DFT results

Measurements on SrMgSn (Pnma) find a volume of 29.35 Å³/atom (diffraction). With r2SCAN+rVV10, we obtain for SrMgSn in Pnma a V/N of 29.2 Å³/atom. Calculations on ThHfN$_2$Te in I4mm with HSE06 yield a ΔE$_f$ of -1.67 eV per atom. With PBE, we obtain for Y$_4$ScGe$_3$ in P$\bar{3}$1m a ΔE$_f$ of -0.84 eV per atom. With r2SCAN+rVV10, we obtain for NdOBr in P4/nmm a static ε$_r$ of 12.6.